cubic LaCd2Ca (No. 225) | DFT-PBEsol | crystallographic density Dx: 6.016 g/cm³ | average nearest-neighbor distance ⟨dNN⟩: 3.308 Å | a-axis lattice constant: 7.639 Å | ⟨dNN⟩ (Cd site, 8-fold coordination): 3.308 Å
tetragonal Co2CsP2 (No. 139), uniaxial strain ∥ [001]: +0.8% | PET-OMat-S (machine-learned potential) | total energy per atom referenced to zero strain: 0.216 meV atom⁻¹ | σ (uniaxial, tension positive): 0.412 GPa
orthorhombic Fe3Ru3TiHf2Ge3 (No. 44) | DFT-HSE06 | calculated band gap Eg: 1.3 eV
SrIn2I4 (C2/m), at 1 GPa | DFT-PBEsol | min. optical phonon freq. at Γ (imag. as negative): 28.13 cm⁻¹ | ε∞ (isotropic average): 6.035 | n_avg (long-wavelength limit, mean over directions): 2.457
GaAl2P3 (I-4m2) | DFT-HSE06 | calculated band gap Eg: 2.3 eV
monoclinic ZrHf3Y4P4 (No. 12) | HISS | mean atomic volume: 21 Å^3/atom
orthorhombic Sn2CdPb3S6 (No. 38) | DFT-HSE06 | heat of formation: -0.5 eV per atom
tetragonal Na4Fr4Te3Se (No. 107) | r2SCAN+D4 | hole effective mass (harmonic mean over directions): 0.966 m_e
trigonal Zn3Mg3Se5Te (No. 156) | AM05 | calculated minimum direct energy gap: 0.804 eV
cubic Rb2SiCl6 (No. 225) | DFT (LDA) | mean atomic volume: 24 Å^3/atom
monoclinic Be3CdS2Te2 (No. 6) | DFT-HSE06 | calculated band gap Eg: 2.3 eV
PbGe2Si5 (Pmm2) | GFN1-xTB (tight binding) | bulk modulus B: 68 GPa
triclinic GaAl3Ba2O8 (No. 1) | DFT-PBEsol | θD from the mean sound velocity: 400.0 K
tetragonal Sc2CuLiS4 (No. 121) | optB88-vdW | bulk modulus B: 54 GPa
BaAu2PbTe4 (I222) | DFT-PBEsol (remark: doubtful: it relaxed to a cell whose proportions differ from the given one's by over 8%) | mean atomic volume: 32 Å^3/atom
CaLaSbTe (R3m) | Hartree-Fock | calculated band gap Eg: 5.6 eV
tetragonal AgCo2Si2 (No. 127), using the Co2CuSi2 cell parameters | DFT-HSE06 | calculated band gap Eg: 0.0 eV
cubic AuBa2As (No. 225) | DFT (LDA) | heat of formation: -0.9 eV per atom
full-Heusler GaCo2Fe, (001) biaxial strain, ε = +1.6% | optB86b-vdW | density of states within about 0.2 eV of the Fermi energy: 0.300 states/eV per atom | Fermi velocity averaged over the Fermi surface: 5.650 10⁵ m/s | DOS spin polarization near EF: 46.86 % | largest local spin magnetic moment μ_spin: 2.736 μ_B | total energy per atom referenced to zero strain: 4.023 meV atom⁻¹ | mean in-plane normal stress in the tension-positive convention: 3.563 GPa
NaAgC2N2 (R-3m) | DFT-PBEsol | mean atomic volume: 17 Å^3/atom [measured: NaAgC2N2 (C2/c): volume 17.61 Å³/atom (diffraction)]
rhombohedral MgZn6S6Se (No. 160) | Hartree-Fock | mean atomic volume: 23 Å^3/atom
hexagonal ZnV4GeC2 (No. 187) | DFT-PBEsol | min. optical phonon freq. at Γ (imag. as negative): 100.8 cm⁻¹ | phonon-limited in-plane resistivity ρab at 300 K: 34.15 μΩ·cm | c-axis resistivity due to electron-phonon scattering at 300 K: 102.1 μΩ·cm | electron-phonon coupling parameter: 0.320 | electronic mean free path ℓ at 300 K: 4.341 nm
ScLu2TaO7 (Cmcm) | DFT-PBEsol | effective mass of electrons: 1.01 m_e
trigonal Cu8Ru3Ni (No. 164) | DFT-r2SCAN | min. optical phonon freq. at Γ (imag. as negative): 102.0 cm⁻¹